Cd2Al2O5 (space group #46) by r2SCAN → crystal density 5.978 g cm⁻³, mean nearest-neighbour (NN) spacing 1.905 angstrom, lattice parameter a 13.88 angstrom, b-axis lattice constant 5.404 angstrom, c 5.313 angstrom, ⟨dNN⟩ (Cd site, 7-fold coordination) 2.400 angstrom
Cd2InN (space group #166) by r2SCAN → crystal density 7.816 g cm⁻³, mean nearest-neighbour (NN) spacing 2.538 angstrom, lattice parameter a 3.431 angstrom, c 22.11 angstrom, ⟨dNN⟩ (Cd site, 3-fold coordination) 2.333 angstrom
Zn3Cu (space group #194) by r2SCAN → crystal density 8.189 g cm⁻³, mean nearest-neighbour (NN) spacing 2.595 angstrom, lattice parameter a 5.384 angstrom, c 4.195 angstrom, ⟨dNN⟩ (Zn site, 12-fold coordination) 2.654 angstrom
Fr2Rb2Ag4Te3Se (space group Cm) by r2SCAN → crystal density 5.881 g cm⁻³, mean nearest-neighbour (NN) spacing 3.071 angstrom, lattice parameter a 23.12 angstrom, b-axis lattice constant 4.778 angstrom, c 8.267 angstrom, angle β between the conventional lattice vectors a and c 110.9 deg
Fe3CoMn2 (space group #123) by PBEsol (remark: doubtful) → crystal density 9.001 g cm⁻³, mean nearest-neighbour (NN) spacing 2.437 angstrom, lattice parameter a 2.438 angstrom, c 10.44 angstrom, ⟨dNN⟩ (Mn site, 12-fold coordination) 2.445 angstrom
Sr2Au3Pb (space group #166) by r2SCAN → crystal density 10.78 g cm⁻³, mean nearest-neighbour (NN) spacing 3.146 angstrom, lattice parameter a 5.978 angstrom, c 14.53 angstrom, ⟨dNN⟩ (Pb site, 6-fold coordination) 2.974 angstrom
AgAuIn2 (space group #38) by r2SCAN → crystal density 10.52 g cm⁻³, mean nearest-neighbour (NN) spacing 2.840 angstrom, lattice parameter a 4.358 angstrom, b-axis lattice constant 3.593 angstrom, c 10.77 angstrom, ⟨dNN⟩ (Au site, 9-fold coordination) 2.936 angstrom
CrB-type CaSi by PBEsol → crystal density 2.453 g cm⁻³, mean nearest-neighbour (NN) spacing 2.741 angstrom, lattice parameter a 4.477 angstrom, b-axis lattice constant 10.66 angstrom, c 3.867 angstrom, ⟨dNN⟩ (Si site, 9-fold coordination) 2.943 angstrom; vs measured: density 2.39 g/cm³ (orthorhombic, 298 K), a = 4.59, b = 10.795, c = 3.91 Å (diffraction, on the paper's own axes)
K6O2S (space group #162), pressure: 6 GPa by HSE06 → crystal density 2.349 g cm⁻³, mean nearest-neighbour (NN) spacing 2.566 angstrom, shortest center-to-vertex distance in the K coordination polyhedron 2.525 angstrom, distance from potassium to the furthest atom in its first coordination sphere 2.525 angstrom, relative change in volume ΔV/V0 -23.96 %
ordered Sc2Sn0.5Si0.5O2 (space group #65) by r2SCAN → crystal density 3.960 g cm⁻³, mean nearest-neighbour (NN) spacing 2.310 angstrom, lattice parameter a 5.016 angstrom, b-axis lattice constant 13.02 angstrom, c 5.016 angstrom, average bond length from Sn to its 20 closest atoms 3.534 angstrom
Hf3PbO8 (space group #215) by r2SCAN → crystal density 10.62 g cm⁻³, mean nearest-neighbour (NN) spacing 2.109 angstrom, lattice parameter a 5.145 angstrom, ⟨dNN⟩ (Pb site, 4-fold coordination) 2.064 angstrom
Cd3Pt4In (space group I4/mmm) by r2SCAN → crystal density 14.94 g cm⁻³, mean nearest-neighbour (NN) spacing 2.843 angstrom, lattice parameter a 4.222 angstrom, c 15.37 angstrom, ⟨dNN⟩ (In site, 12-fold coordination) 2.886 angstrom
W3Ir5 (space group Amm2) by r2SCAN → crystal density 21.42 g cm⁻³, mean nearest-neighbour (NN) spacing 2.713 angstrom, lattice parameter a 4.415 angstrom, b-axis lattice constant 5.510 angstrom, c 9.640 angstrom, ⟨dNN⟩ (W site, 12-fold coordination) 2.750 angstrom
CSi3 (space group Cm) by r2SCAN → crystal density 2.750 g cm⁻³, mean nearest-neighbour (NN) spacing 2.017 angstrom, lattice parameter a 11.35 angstrom, b-axis lattice constant 3.409 angstrom, c 6.101 angstrom, angle β between the conventional lattice vectors a and c 99.89 deg
Hf4SiC2As (space group #187) by r2SCAN → crystal density 11.15 g cm⁻³, mean nearest-neighbour (NN) spacing 2.417 angstrom, lattice parameter a 3.360 angstrom, c 12.81 angstrom, ⟨dNN⟩ (Hf site, 3-fold coordination) 2.306 angstrom
NbTi2C2N (space group #156) by r2SCAN → crystal density 6.064 g cm⁻³, mean nearest-neighbour (NN) spacing 2.153 angstrom, lattice parameter a 3.085 angstrom, c 7.533 angstrom, ⟨dNN⟩ (Nb site, 6-fold coordination) 2.203 angstrom